First-principles data

| compound | symmetry | case | theory | result | measured |
|---|---|---|---|---|---|
| A15 triniobium germanide | - | - | r²SCAN0 | volume 17 A^3/atom | volume 17.25 Å³/atom (diffraction) |
| Cu2ZnSnS4 | I-4 | on the r2SCAN structure | HISS | theoretical min. direct gap 1.81 eV | - |
| alpha-TiPt | - | - | revPBE | site-resolved spin magnetic moment of Ti 0.00 μB | - |
| chalcopyrite cadmium tin diarsenide | - | - | BEEF-vdW | G (polycrystalline average) 21.8 GPa; polycrystalline Young's modulus E 56.0 GPa; isotropic Poisson ratio ν 0.286; elastic stiffness c11 63.0 GPa; elastic stiffness c12 34.0 GPa; elastic stiffness c13 34.5 GPa | Young's modulus 75.3 GPa |